rhombohedral BaCuAl2 (space group R-3m, rhombohedral), in the unit cell of BaPtAl2 by r2SCAN-L => average DOS within approximately ±0.2 eV of the Fermi level 0.775 states/eV per atom, average v_F 4.028 10⁵ m/s
monoclinic hafnium dioxide, under 6 GPa pressure by GGA-PBEsol (remark: without LO-TO splitting) => top zone-centre optical mode 779 1/cm; vs experiment: HfO2 (P21/c) at ambient pressure: highest zone-centre phonon 773 cm⁻¹ (Raman scattering)
monoclinic ordered GeSe0.25S0.75 (space group Pm, monoclinic) by HSE => calculated VBM–CBM gap 1.6 eV
monoclinic KRbIn2As2O (space group Cm, monoclinic), sheared by +0.75% between the [010] and [100] axes by r2SCANh => calculated minimum vertical band gap 1.711 eV, ΔE vs. the undeformed cell 0.097 meV per atom, shear stress σ_s 0.155 GPa
Ca2NF (space group Fd-3m) by r2SCAN+D3(BJ)-ATM => conduction-band effective mass 0.48 m₀
tetragonal ordered MgSe0.5S0.5 (space group P-4m2, tetragonal), SL with (m, n) = (1, 1) by r²SCAN => orientation-averaged phonon thermal conductivity at 300 K 20.93 W/(m K), lattice thermal conductivity perpendicular to the c axis at 300 K 22.60 W/(m K), c-axis phonon thermal conductivity κ_ph at T = 300 K 17.60 W/(m K), orientation-averaged phonon thermal conductivity at 300 K for isotopically pure material 22.41 W/(m K)
RbCsNa2SeS (space group Imm2) by GGA-PBEsol => V/N 30 Å³/atom
Ru3CoNi2 (space group Pmmm) by PBEsol+DMFT => calculated VBM–CBM gap 0.0 eV
monoclinic KGaBr3 (space group C2/m, monoclinic), in the unit cell of RbGaBr3 by r²SCAN (remark: without LO-TO splitting) => top zone-centre optical mode 309 1/cm
cubic TaWCr2 (space group Fm-3m, cubic) by LDA => second-order elastic constant C44 86.89 GPa, Poisson's ratio (Voigt–Reuss–Hill average) 0.324, longitudinal wave velocity of the polycrystalline aggregate 5.513 km/s, polycrystalline shear wave velocity 2.811 km/s, θ_D from the mean sound velocity 393.4 K
TlSbF4 (space group C2), on the lattice of TlAsF4 by GGA-PBEsol => static dielectric constant κ 11
L12 VRh3 by LDA => average DOS within approximately ±0.2 eV of the Fermi level 0.580 states/eV per atom, average v_F 4.990 10⁵ m/s
VW2CN2 (space group Amm2), on the lattice of NbW2CN2 by rMS-RPBEl => average DOS within approximately ±0.2 eV of the Fermi level 0.399 states/eV per atom
CoCuSn4 (space group P4/mmm) by r²SCAN => lowest optical phonon frequency at Γ (imaginary shown as negative) 67.86 1/cm
tetragonal Ca4CuZn (space group P4/mmm, tetragonal), in the unit cell of Ca4AuZn by GGA-PBEsol => ρ_0λ along c 14.97 10⁻¹⁶ Ω m²
MoTaW4 (space group Cmmm) by PET-OMAD-S (machine-learned potential) => VRH shear modulus G 103.4 GPa, polycrystalline Young's modulus (Hill) 274.9 GPa, Poisson's ratio (Voigt–Reuss–Hill average) 0.330, longitudinal wave velocity of the polycrystalline aggregate 4.807 km/s, polycrystalline shear wave velocity 2.424 km/s, θ_D from the mean sound velocity 321.6 K
1T-palladium diselenide (space group P-3m1, trigonal) by rVV10 => V/N 21 Å³/atom; vs experiment: PdSe2 (Pbca): volume 21.20 Å³/atom (diffraction)
rhombohedral manganese metal (Mn) (space group R-3m, rhombohedral), biaxially strained by -2% in the (0001) plane by HSE => calculated VBM–CBM gap 0.0 eV; vs experiment: unstrained Mn (P4132): band gap 0 eV (a metal, no gap)
triclinic Ag2HgGeTeSSe2 (space group P1, triclinic) by PBEsol+D3(BJ) (remark: doubtful: it includes the strain energy of another functional's geometry) => ΔH_mix relative to Ag2HgGeS2Se2 (C2) and Ag2HgGeTe2Se2 (C2) 8.618 meV per atom
hexagonal Ti4ZnInC2 (space group P-6m2, hexagonal) by MACE-MPA-0 (machine-learned potential) (remark: without LO-TO splitting) => top zone-centre optical mode 521 1/cm
monoclinic Ag2SiTe3 (space group C2/c, monoclinic) by HSE => calculated minimum vertical band gap 0.604 eV
In2AlP2As (space group P3m1), -4.5% biaxial strain in the (0001) plane by LDA (VWN) => calculated minimum vertical band gap 0.721 eV
tetragonal MgIr2Ga (space group P4/mmm, tetragonal), biaxially strained by -1.5% in the (100) plane by r²SCAN => average DOS within approximately ±0.2 eV of the Fermi level 0.244 states/eV per atom, average v_F 9.751 10⁵ m/s, ΔE vs. the undeformed cell 8.164 meV per atom, average in-plane normal stress (+ tensile, − compressive) -6.396 GPa
trigonal ordered Sn0.75Ge0.25Te (space group P3m1, trigonal) by vdW-DF3-opt2 => ΔH_f -0.1 eV/atom